Simulation summary

HSE12s gives SrZrSeO6 (No. 149) (on the lattice of SrZrTeO6) a calculated bandgap of 3.76 eV.

HSE06 predicts that chalcopyrite zinc silicon nitride (+1.2% biaxial strain in the (001) plane) has a calculated bandgap of 4.52 eV.

PBEsol gives ordered AlP0.75As0.25 (No. 38) a calculated bandgap of 1.21 eV.

r2SCAN+D3(BJ) gives 1T-platinum diselenide (+0.75% shear strain between [11-20] and [0001]) a calculated bandgap of 0.00 eV. Experimentally, PtSe2 (1T, P-3m1) has a band gap of 0.62 eV (film, bilayer, scanning tunneling spectroscopy).

HSE06 gives Li2YScSeS3 (Pm) a calculated bandgap of 2.55 eV.

GW (G₀W₀@r2SCAN) gives Bi2In2SO5 (No. 1) a calculated bandgap of 2.32 eV.

RS-DDH gives beta-gallium nitride a calculated bandgap of 3.06 eV. Experiment gives it a band gap of 3.3 eV (zincblende, 0 K, direct).

HSE06 gives Al3P2As (No. 156) a calculated bandgap of 2.04 eV.

HSE06 gives CuAg (No. 164) a calculated bandgap of 0.00 eV.

HSE06 predicts that defect stannite zinc indium selenide has a calculated bandgap of 1.80 eV. Experimentally, ZnIn2Se4 (I-42m) has a band gap of 1.82 eV (film, 293 K, optical absorption).

PBEsol+DMFT predicts that ordered Sc2Hf0.5Ti0.5In3 (No. 139) has a calculated bandgap of 0.00 eV.

HSE06 gives V2GaC (No. 160) (on the lattice of Ta2GaC) a calculated bandgap of 0.00 eV.